Computed values

Tl2RuCl2Br4 (C2/m, no. 12) by PBEsol => calculated band gap 0.00 eV
PbSi7C2 (Imm2, no. 44) by HSE06 => calculated band gap 0.00 eV
C8H6BrN3O2 (P-1), +2.4% biaxial strain in the (001) plane by TASK => calculated band gap 3.44 eV
Ta3ReS8 (P-6m2, no. 187), under biaxial strain of +3% in the (0001) plane by r2SCAN+D3(BJ) => calculated band gap 0.00 eV
Mo2FePt9 (P4/mmm, no. 123) by r²SCAN => calculated band gap 0.00 eV
quaternary Heusler CrFeCoGe (F-43m, no. 216), under biaxial strain of +1.6% in the (001) plane, other dimensions fixed by PBEsol+DMFT => calculated band gap 0.00 eV
Sc4RhAg3 (P4/mmm) by MS-B86bl => calculated band gap 0.00 eV
NiPtCuAl3 (Pmm2, no. 25), at 2.5 GPa by LAK => calculated band gap 0.00 eV
RbK4CuAs2 (R-3m, no. 166), at the lattice parameters of RbK4CuSb2 by M06-HF => calculated band gap 4.64 eV
Sr2AlNbO6 (P4/mmm), +2% uniaxial strain along [001], other dimensions held by HSE06 => calculated band gap 1.94 eV
SnBr2 (P42/mnm) by revTPSS => calculated band gap 1.55 eV; vs observed: SnBr2 (Pnma): band gap = 3.4 eV (powder, 300 K, diffuse reflectance)
Be2Zn3SSe4 (I-4m2, no. 119) by HSE06 => calculated band gap 3.10 eV
Ag5Au7Sb4O16 (P2, no. 3) by HSE06 => calculated band gap 0.00 eV
RuCo (Pmma, no. 51), at the lattice parameters of RuIr by BEEF-vdW => calculated band gap 0.00 eV
Co2Pt2NiAl5 (Amm2, no. 38) by SCAN+rVV10 => calculated band gap 0.00 eV
Sn2Re2Se5Te3 (P3m1, no. 156), at 2 GPa by vdW-DF-C09 => calculated band gap 0.00 eV